Task: estimate the DFT (PBEsol) result for SnSi3O8 (space group P2/m) ([001] axis strained uniaxially by -0.75%).
Answer: electron effective mass m* 0.41 m_0

Task: estimate the DFT (PBEsol) result for a 2D slab of HfZrSnSe6.
Answer: VBM depth below vacuum 5.73 eV

Q: What does r2SCAN meta-GGA give for TiCoPt2Al2 (space group Amm2) (remark: doubtful: it includes the strain energy of another functional's geometry)?
A: The formation energy is -0.77 eV atom⁻¹.

Task: estimate the PET-OMAD-S (machine-learned potential) result for TaRuCoAl (space group P4mm).
Answer: volume per atom 13.6 Å3/atom

Task: estimate the DFT (PBEsol) result for RbKSn2O3 (space group R-3m).
Answer: lowest optical-branch frequency at the BZ center (negative for an imaginary mode) -50.63 1/cm

Q: What does vdW-DF-cx give for Al3As2Sb (space group P3m1)?
A: The bulk elastic modulus is 63 GPa.

Q: What does optB88-vdW give for HfZr3O8 (space group Cmmm) (under 6 GPa pressure)?
A: The electron effective mass m* is 0.82 m_0.

Q: What does RPBE give for PdSe (space group P4_2/m) (-3.6% axial strain along [110] at fixed cross-section)?
A: The density of states within about 0.4 eV of the Fermi energy is 0.196 states/eV per atom.

Q: What does r2SCAN+rVV10 give for LuTaO4 (space group P21/c) (remark: doubtful)?
A: The electron effective mass m* is 1.62 m_0.

Q: What does EAM (force field) give for Ti2CoCu (space group P4/mmm) (-2% biaxial strain parallel to (100))?
A: The volume per atom is 14.4 Å3/atom.

Q: What does SevenNet-l3i5 (machine-learned potential) give for rock-salt CdS (space group Fm-3m) (remark: without LO-TO splitting)?
A: The highest optical phonon frequency at Γ is 111 1/cm.
When CdS (F-43m) is measured, the highest zone-centre phonon is 246 cm⁻¹ (film, 4.1 nm, 100 K, in situ resonant Raman).

Q: What does DFT (PBEsol) give for Sc2In2GaN5 (space group Cm)?
A: The average Ga-site bond length (6 nearest neighbors) is 2.190 Å.